1. Mg4AsPN6 (Cm): r2SCAN+D3(BJ) static εr 9
2. Li2Ga2SeTe3 (C2): DFT-PBEsol incompressibility 31 GPa
3. Mo3Ge4Si2 (C222): DFT-PBEsol formation energy -0.3 eV per atom
4. SnBr2I2 (C2/c), at 3 gigapascals: DFT (LDA) wavenumber of the lowest-lying optical phonon at the Brillouin zone centre (negative if imaginary) 30.18 cm⁻¹
5. Zn5Se4Te (I-4m2), ε_biax = +2% in the (100) plane: Stillinger-Weber (force field) E_strain 7.451 meV per atom, average in-plane stress (tensile positive) 2.433 GPa
6. MgZn5TeSSe4 (Cm): DFT-HSE06 calculated band gap 1.9 eV
7. MgHf2Ir (Fm-3m): AM05+SOC N(E) within ~0.2 eV of EF 0.846 states/eV per atom, average electron speed at the Fermi level 2.573 10⁵ m/s
8. SrCa3S4 (P4/mmm): vdW-DF2 calculated minimum direct band gap 2.571 eV
9. Ti2NbWN2 (P4mm): DFT-PBEsol (remark: without LO-TO splitting) highest phonon wavenumber at q = 0 (without LO–TO splitting) 598 cm⁻¹
10. SrRh2Ge2 (I4/mmm): DFT-r2SCAN (ρλ)_c 16.66 10⁻¹⁶ Ω m²
11. wurtzite BN: DFT-r2SCAN average volume per atom 6 A^3/atom; vs expt.: BN (F-43m): volume = 5.91 Å³/atom (diffraction)
12. Ba2OsInO6 (Fm-3m): DFT-r2SCAN (remark: not the ground state) formation energy -2.2 eV per atom
13. Si3C (P-4m2), ε_biax = -0.8% in the (001) plane: GFN1-xTB (tight binding) N(E) within ~0.2 eV of EF 0.167 states/eV per atom, average electron speed at the Fermi level 2.719 10⁵ m/s, E_strain 1.361 meV per atom, average in-plane stress (tensile positive) -1.657 GPa
14. Sn2Si3Ge3 (Pm), under uniaxial strain of +2% in the [001] direction, other dimensions fixed: DFT-PBEsol (remark: without LO-TO splitting) highest phonon wavenumber at q = 0 (without LO–TO splitting) 374 cm⁻¹
15. LaCuBi2 (P4/nmm): vdW-DF-cx (remark: doubtful) N(E) within ~0.2 eV of EF 0.369 states/eV per atom
16. Al3BP3Sb (Amm2): PET-OMat-S (machine-learned potential) average volume per atom 20 A^3/atom
17. Mg2Cd3SeTe4 (R3m), +2.4% biaxial strain in the (10-10) plane: DFT-r2SCAN E_strain 7.221 meV per atom, average in-plane stress (tensile positive) 1.439 GPa
18. Mg4BeSe2Te3 (Imm2): DFT-PBEsol (remark: doubtful) directionally averaged hole effective mass (harmonic mean) 0.480 m₀
19. Rb2HgSiSe4 (I-42m): PET-OMat-S (machine-learned potential) incompressibility 18 GPa
20. MoRu5 (P-62m): DFT-PBEsol average volume per atom 14 A^3/atom
21. Al4PAs3 (P-4m2): DFT-PBEsol incompressibility 76 GPa
22. Sr2Lu2Cu2Se3S3 (Cm): DFT-r2SCAN effective mass of electrons 0.57 m₀
23. LuSc3In4 (I4/mmm): DFT-r2SCAN wavenumber of the lowest-lying optical phonon at the Brillouin zone centre (negative if imaginary) 37.01 cm⁻¹
24. Cd2Zn3Se3Te2 (R3m): DFT-r2SCAN formation energy -0.7 eV per atom